Within r2SCAN meta-GGA, Al4 As11 Ga7 [P3m1, No. 156] is found to have a bulk modulus of 74 GPa. BaYCuFeO5 [P4mm] was studied in r2SCAN meta-GGA, where its bulk modulus equals 125 GPa. In3 N4 Sc1 [P63mc, No. 186] was studied in r2SCAN meta-GGA, where its bulk modulus equals 142 GPa. Ba2Au(PO4)2 [C2/m] was studied in r2SCAN meta-GGA, where its bulk modulus equals 63 GPa. Al1 Ba1 Ir1 [P4/nmm, No. 129] was studied in r2SCAN meta-GGA, where its bulk modulus equals 28 GPa. Within r2SCAN+rVV10, TeSe2 [P-3m1] is found to have a bulk modulus of 31 GPa. K1 Mo1 O6 V1 [Cm, No. 8] was studied in r2SCAN+rVV10, where its bulk modulus equals 55 GPa. AlGeTe [R-3m] was studied in r2SCAN+rVV10, where its bulk modulus equals 32 GPa. chromium arsenide [P63/mmc, No. 194] was studied in r2SCAN meta-GGA, where its bulk modulus equals 103 GPa. strontium peroxide [P1, No. 1] was studied in r2SCAN meta-GGA, where its bulk modulus equals 69 GPa. lithium nickelate [I41/amd, No. 141] was studied in r2SCAN+U, where its bulk modulus equals 141 GPa. Al3 Be6 Ca1 Mg2 N9 [P63, No. 173] was studied in r2SCAN meta-GGA, where its bulk modulus equals 186 GPa. C4 Mn3 V3 [C2/m, No. 12] was studied in r2SCAN meta-GGA, where its bulk modulus equals 156 GPa. Within r2SCAN+U, Ca3 Fe4 O24 V6 [P-1, No. 2] is found to have a bulk modulus of 92 GPa. Within r2SCAN+rVV10, CdSe [I432] is found to have a bulk modulus of 33 GPa. As measured, CdSe (wurtzite, P63mc) has a bulk modulus of 53 GPa. Within r2SCAN meta-GGA, MgB12H9 [P1] is found to have a bulk modulus of 27 GPa.